Calculated properties

Q: What does PBEsol give for Co5CuGa4 [P4/mmm, tetragonal]?
A: The average volume per atom is 11.5 Å^3/atom.

Q: What does PBEsol give for MgZnSnAl2 [I4mm]?
A: The average volume per atom is 20.3 Å^3/atom.

Q: What does r2SCAN give for BaRhSi [P213, cubic] (-3% biaxial strain in the (110) plane)?
A: The average volume per atom is 23.9 Å^3/atom.

Q: What does PET-MAD-S 1.6 (machine-learned potential) give for barium zinc tungstate [R-3m, rhombohedral]?
A: The average volume per atom is 13.9 Å^3/atom.
Experimentally, Ba2ZnWO6 (Fm-3m) has a volume of 13.37 Å³/atom (diffraction).